First-principles data

wurtzite GaP by DFT (PBEsol) -> energy of formation -0.40 eV per atom [expt.: GaP (sphalerite, F-43m): formation enthalpy = -24.9 kcal/mol (298 K, from cell with black phosphorus, emf)]
Ge2C3 (space group R3m) by r2SCAN+rVV10 -> density of states within about 0.2 eV of the Fermi level 0.121 states/eV per atom
Al5CoW2 (space group P4/mmm) by revPBE -> density of states within about 0.2 eV of the Fermi level 0.404 states/eV per atom, spin polarisation near the Fermi level -59.38 %, largest spin moment on one atom 1.318 μB
FeHSe2 (space group Pnnm), under biaxial strain of +1% in the (001) plane by DFT (PBE) -> longest distance from Fe to its first shell of neighbours 2.466 Å, strain normal to the (001) plane -0.589 %
In2Se4Zn (space group Aem2), under biaxial strain of +2.4% in the (001) plane by DFT (PBEsol) -> volume 27.1 Å³ per atom [expt.: unstrained In2Se4Zn (I-4): volume = 26.60 Å³/atom (diffraction)]
Gd3LaO6 (space group P3m1) by r2SCAN+rVV10 (remark: doubtful) -> hole mass (harmonic mean over directions) 1.343 m_e
Br6CsGe2Rb (space group Pm), constrained to the CsRbGe2I6 lattice by PBE0 -> computed band gap 4.88 eV
Ca5Zn2O7 (space group C2/m) by DFT (PBEsol) -> energy of formation -2.53 eV per atom
SiSn (space group P63mc), +1% biaxial strain in the (0001) plane, other dimensions held by optB88-vdW -> computed band gap 0.00 eV
Ga2TbV3 (space group P-62m) by DFT (PBE) -> lattice constant a 9.515 Å, lattice constant c 4.045 Å
NbP (space group F-43m) by hybrid DFT (HSE06) -> computed band gap 0.00 eV [expt.: NbP (non-centrosymmetric tetragonal, I41md): band gap = 0 eV (metallic, no gap)]
FTi (space group P63mc), at 10 gigapascals by DFT (LDA) -> net moment 0.32 μB per atom